compound	space group	system	measured	theory	remark	result
CaPb(CN2)2	R-3m	-	-	r2SCAN+rVV10	-	E_form -0.48 eV per atom
cesium lead chloride	P6_3mc	-	-	r2SCAN+rVV10	-	E_form -1.77 eV per atom
Er2O2(SO4)	I-42m	-	-	r2SCAN meta-GGA	4f moments left out	net spin moment 0.00 Bohr magnetons per atom
vanadium pentoxide	Fdd2	-	V2O5 (Pmmn): volume 12.80 Å³/atom (292 K, diffraction)	r2SCAN meta-GGA	-	cell volume per atom 19.4 Å³/atom
KMgMoF6	Pmma	-	-	r2SCAN meta-GGA	-	E_form -3.13 eV per atom
LiNiN	P2_1/c	-	-	a learned potential, on a structure that the potential relaxed and DFT didn't	-	equilibrium volume V_0 from ML force field relaxation only (no DFT relaxation) 9.44 Å³/atom; MLFF formation energy E_form of the MLFF-optimised structure without DFT re-optimisation -0.201 eV per atom; MLIP energy above competing phases (MLIP-relaxed structure, no DFT relaxation) 69 meV/atom
MnTiF7	Imma	-	-	r2SCAN+U	the magnetic order is undecided	net spin moment 0.44 Bohr magnetons per atom
Cs2BeTiS4	Fddd	-	-	DFT (PBE)	-	cell volume per atom 31.1 Å³/atom
potassium tetrachloroborate	Pmn2_1	-	-	DFT (PBE)	-	net spin moment 0.00 Bohr magnetons per atom
Eu2MgWO6	P2_1/c	-	-	DFT (PBE)	-	cell volume per atom 12.5 Å³/atom
CuMn2Ge2O6(OH)4	P2_1/c	-	-	r2SCAN meta-GGA	-	E_form -1.49 eV per atom
Tl4GeTe4	P-42_1c	spin-paired calculation	-	r2SCAN+rVV10	-	E_form -0.23 eV per atom